DFT results

Within r²SCAN, Heusler SnCo2Ti (space group Fm-3m, No. 225) is found to have an a-axis lattice constant of 6.060 angstrom. Experimentally, SnCo2Ti (Fm-3m) has a = 6.072 Å (295 K, X-ray powder diffraction).
Within GGA-PBE, a (001)-cut slab of Hg (ca. 8 Å thick) is found to have an a-axis lattice constant of 3.848 angstrom, an average nearest-neighbour interatomic distance of 3.534 angstrom and a z_max − z_min of the atomic positions of 6.772 angstrom.
Within GGA-PBEsol, GeSi3O8 (space group C2/m, No. 12) is found to have an a-axis lattice constant of 8.516 angstrom, a unit-cell parameter b of 5.493 angstrom, a lattice parameter c of 4.270 angstrom, a volumetric mass density of 4.737 g/cm3, an average nearest-neighbour interatomic distance of 1.786 angstrom and a mean Ge–neighbor distance (6 nearest neighbors) of 1.879 angstrom.
Within GGA-PBEsol, Ge substituting for Si (3-fold site) in SiSn (space group Ama2) (1 in 16) is found to have an a-axis lattice constant of 5.266 angstrom, a unit-cell parameter b of 6.293 angstrom, a lattice parameter c of 10.28 angstrom, an average distance from the impurity site to its closest neighbour of 2.494 angstrom and a relative change in mean atomic volume of 0.301 %.
Within GGA-PBE, alpha-GaN is found to have an a-axis lattice constant of 3.217 angstrom and a lattice parameter c of 5.240 angstrom. Measurements on it find a = 3.189, c = 5.185 Å (wurtzite, 298 K).
Within r²SCAN, vanadium replacing silicon (site 2 of 2) in kyanite (Al2SiO5) (1/4 substitution) is found to have an a-axis lattice constant of 5.586 angstrom, a unit-cell parameter b of 7.170 angstrom, a lattice parameter c of 7.916 angstrom, a ⟨d⟩ from the doped site to its 4 NNs of 1.780 angstrom and a relative change in mean atomic volume of 2.048 %.
Within GGA-PBE, cubic ZnS is found to have an a-axis lattice constant of 5.445 angstrom, a volumetric mass density of 4.009 g/cm3, an average nearest-neighbour interatomic distance of 2.358 angstrom and a mean Zn–neighbor distance (4 nearest neighbors) of 2.358 angstrom. Experiment gives ZnS (F-43m) a = 5.409 Å (zincblende, pure end member of linear composition fit) and a density of 4.1 g/cm³ (β (cubic), theoretical density).
W3Re (space group Pm-3n) was studied in GGA-PBEsol, where its a-axis lattice constant equals 4.997 angstrom, its volumetric mass density equals 19.64 g/cm3, its average nearest-neighbour interatomic distance equals 2.572 angstrom and its mean W–neighbor distance (14 nearest neighbors) equals 2.904 angstrom. Experiment gives W3Re (A15, Pm-3n) a = 5.018 Å (film).
Antimony replacing germanium (Sb_Ge) in Ge3Si3N8 (space group R3, No. 146) (1/6 substitution) was studied in r²SCAN, where its a-axis lattice constant equals 9.389 angstrom, its lattice parameter c equals 5.869 angstrom, its ⟨d⟩ from the doped site to its 4 NNs equals 2.055 angstrom and its relative change in mean atomic volume equals 3.446 %.
Within LDA, HfGeO4 (space group Cmmm, No. 65) is found to have an a-axis lattice constant of 6.454 angstrom, a unit-cell parameter b of 6.576 angstrom, a lattice parameter c of 3.023 angstrom, a volumetric mass density of 8.157 g/cm3, an average nearest-neighbour interatomic distance of 1.922 angstrom and a minimum nearest-neighbour distance of 1.874 angstrom.
Within r²SCAN, C substituting for N in LiCa3MgB3N6 (space group R-3m) (1 in 12) is found to have an a-axis lattice constant of 10.08 angstrom, a lattice parameter c of 5.809 angstrom, an average distance from the impurity site to its closest neighbour of 1.422 angstrom and a relative change in mean atomic volume of 1.398 %.
Within GGA-PBE, SnGeO4 (space group I41/a) is found to have an a-axis lattice constant of 4.860 angstrom and a lattice parameter c of 11.00 angstrom.
Within GGA-PBEsol, Al5PAs3Sb (space group R3m) is found to have an a-axis lattice constant of 4.049 angstrom and a lattice parameter c of 49.70 angstrom.
Within GGA-PBE, HfSrSb4 (space group Aem2, No. 39) is found to have an a-axis lattice constant of 18.80 angstrom, a unit-cell parameter b of 6.105 angstrom and a lattice parameter c of 6.048 angstrom.
Within GGA-PBEsol, TaNbSi2 (space group Pmm2, No. 25) is found to have an a-axis lattice constant of 3.235 angstrom, a unit-cell parameter b of 3.981 angstrom and a lattice parameter c of 4.855 angstrom.
Within GGA-PBEsol, boron replacing silicon (B_Si) (site 3 of 3) in Sn2Si3Ge5 (space group Cm, No. 8) (1/9 substitution) is found to have an a-axis lattice constant of 6.960 angstrom, a unit-cell parameter b of 4.021 angstrom, a lattice parameter c of 16.86 angstrom, a ⟨d⟩ from the doped site to its 4 NNs of 2.163 angstrom and a relative change in mean atomic volume of -3.344 %.
AuNa2 (space group I4/mcm, No. 140) was studied in GGA-PBE, where its a-axis lattice constant equals 7.374 angstrom, its lattice parameter c equals 5.670 angstrom, its volumetric mass density equals 5.235 g/cm3, its average nearest-neighbour interatomic distance equals 2.996 angstrom and its minimum nearest-neighbour distance equals 2.835 angstrom. Experimentally, it has a = 7.415, c = 5.522 Å (C16).
Chlorine replacing sulfur (Cl_S) in TiSeS (space group P-3m1, No. 164) (1/8 substitution) was studied in PBE+D3(BJ), where its a-axis lattice constant equals 3.411 angstrom, its lattice parameter c equals 11.57 angstrom, its ⟨d⟩ from the doped site to its 3 NNs equals 2.523 angstrom and its relative change in mean atomic volume equals 1.597 %.
Within r²SCAN, TaSi5C6 (space group P3m1) is found to have an a-axis lattice constant of 3.119 angstrom and a lattice parameter c of 15.64 angstrom.
Mo4SrBa3O16 (space group P1, No. 1) was studied in GGA-PBEsol, where its a-axis lattice constant equals 5.523 angstrom, its unit-cell parameter b equals 7.356 angstrom and its lattice parameter c equals 10.73 angstrom.
Within GGA-PBEsol, a 2D sheet of Bi2Te2S is found to have an a-axis lattice constant of 4.217 angstrom, an average nearest-neighbour interatomic distance of 2.996 angstrom, a z_max − z_min of the atomic positions of 7.007 angstrom and a mean S–neighbor distance (6 nearest neighbors) of 2.981 angstrom.
Within GGA-PBE, CdCaO2 (space group P4/mmm, No. 123) ((001) biaxial strain, ε∥ = +3.6%) is found to have an a-axis lattice constant of 3.521 angstrom and a lattice parameter c of 4.668 angstrom.
Al3ScN4 (space group Pm-3m, No. 221) was studied in GGA-PBEsol, where its a-axis lattice constant equals 4.188 angstrom.
Zn3Hg2S4Se (space group Cm, No. 8) was studied in GGA-PBEsol, where its a-axis lattice constant equals 6.864 angstrom, its unit-cell parameter b equals 3.963 angstrom and its lattice parameter c equals 16.51 angstrom.